First-principles data

We ran LDA on cubic LiNa3F4 [#221] (remark: doubtful: it includes the strain energy of another functional's geometry) and found that its enthalpy of mixing ΔH_mix from the Fm-3m end members LiF and NaF is 53.63 meV atom⁻¹.
We ran r2SCAN on the (100) surface of TiMoGe2Si2 [C2] (6.3 Å film) and found that its N(E) within ~0.2 eV of EF is 0.597 states/eV per atom.
When Te substituting for As (Te_As) in cubic SiAs2 (on 1 of 16 sublattice sites) is calculated with PBE+D3(BJ), the N(E) within ~0.4 eV of EF is 0.225 states/eV per atom.
We ran r2SCAN on trigonal SnGa2Ag9 [#164] and found that its volume per atom is 17.6 Å³/atom.
We ran AM05 on Al substituting for Si (Al_Si) (site 4 of 5) in monoclinic W2Ta2Ge3Si5 [#6] (with 20% aluminum) and found that its N(E) within ~0.4 eV of EF is 0.297 states/eV per atom.
We ran PET-OMat-S (machine-learned potential) on monoclinic K5CsCl6 [#12] and found that its G_VRH is 8.14 GPa, its VRH Young's modulus is 20.65 GPa and its νH is 0.268.
When a (11-20)-oriented surface of trigonal Al2InP2As [#156] (film 6.0 angstroms in thickness) is calculated with MACE-MPA-0 (machine-learned potential), the surface formation energy is 0.65 J m⁻².
We ran LDA on monoclinic NbAs2 [#12] and found that its volume per atom is 17.3 Å³/atom. Measurements on NbAs2 (C2/m) find a volume of 18.01 Å³/atom (295 K, diffraction).
We ran PBE on Hf substituting for Y (Hf_Y) in orthorhombic YC2 [#71] (doped at 1 in 8, biaxially strained by +1% in the (100) plane) and found that its a is 3.589 angstrom, its lattice parameter b is 3.714 angstrom, its unit cell dimension c is 6.253 angstrom, its average bond length at the dopant site (10 nearest neighbors) is 2.530 angstrom and its volumetric strain based on volume per atom is -1.817 %.
When InGa3B2P6 [C2] is calculated with r2SCAN, the mean bond length at the B site for 4-fold coordination is 2.030 angstrom.
When a (100)-oriented surface of monoclinic PdRuGe2 [#4] (film 9.8 angstroms in thickness) is calculated with PBEsol (remark: doubtful: the gap is so narrow that the bands may be crossed or inverted), the calculated Eg is 0.10 eV.
We ran LAK on a (001)-oriented surface of monoclinic HfO2 [#14] (film 5.2 angstroms in thickness) (remark: doubtful: it includes the strain energy of another functional's geometry) and found that its surface formation energy is 1.40 J m⁻².